Calculations on C4 Hf1 Mo2 V1 in No. 123 with DFT-PBEsol yield a stiffness matrix element C33 of 679.3 GPa, a stiffness matrix element C44 of 166.4 GPa, a Poisson's ratio (Voigt–Reuss–Hill average) of 0.241, a longitudinal sound velocity v_l (polycrystalline) of 7.846 km/s, a transverse wave speed c_T in a polycrystalline solid of 4.585 km/s and a θ_D^el of 695.7 K.

Calculations on GeZr2O6 in Cm with DFT-HSE06 yield a calculated E_g of 4.3 eV.

With SOGGA, we obtain for Al2 W1 Zn1 in No. 119 (-2% biaxial strain in the (001) plane) a lowest q = 0 optical phonon frequency ν_opt (minus sign if imaginary) of 138.4 1/cm.

With MACE-MPA-0 (machine-learned potential), we obtain for Ge1 In1 Na1 O4 in No. 82 a stiffness matrix element C44 of 24.24 GPa, a Poisson's ratio (Voigt–Reuss–Hill average) of 0.319, a longitudinal sound velocity v_l (polycrystalline) of 4.405 km/s, a transverse wave speed c_T in a polycrystalline solid of 2.270 km/s and a θ_D^el of 294.4 K.

Calculations on Ag1 Ba2 Cu1 N1 in No. 123 with WC yield a cell volume per atom of 24 A^3/atom.

With HISS, we obtain for Ag1 Ca1 Cu1 Si2 in No. 119 (at 3 GPa) (remark: without LO-TO splitting) a top zone-centre optical mode of 475 1/cm.

With DFT-r2SCAN, we obtain for Ag1 F6 Ti1 in No. 2 (+0.5% biaxial strain in the (001) plane) a cell volume per atom of 14 A^3/atom. In experiments on unstrained Ag1 F6 Ti1 (P-1), the volume is 14.10 Å³/atom (diffraction).

With DFT-PBEsol, we obtain for Ba2 O6 Sc1 Ta1 in No. 12 a θ_D^el of 514.2 K.

Calculations on N1 O2 Pb1 Sb1 in No. 46 with DFT-PBEsol yield a lowest q = 0 optical phonon frequency ν_opt (minus sign if imaginary) of -90.96 1/cm.

Calculations on Sb2 Te3 in No. 8 with r²SCAN+D3(BJ) yield a lattice parameter a of 7.356 Å, a length of lattice vector b of 4.260 Å, a unit-cell parameter c of 10.85 Å, a crystal density of 6.279 g/cc, a mean nearest-neighbour distance of 3.023 Å and an average nearest-neighbor distance around Sb (CN = 6) of 3.091 Å. In experiments on Sb2 Te3 (rhombohedral, R-3m), the density is 6.5 g/cm³.

With DFT-r2SCAN, we obtain for O3 W1 in No. 221 (+3.6% biaxial strain in the (111) plane) a cell volume per atom of 14 A^3/atom. As measured, unstrained O3 W1 (P21/c) has a volume of 13.22 Å³/atom (diffraction).

With HISS, we obtain for C1 Ga1 Hf2 in No. 166 (remark: without LO-TO splitting) a top zone-centre optical mode of 621 1/cm.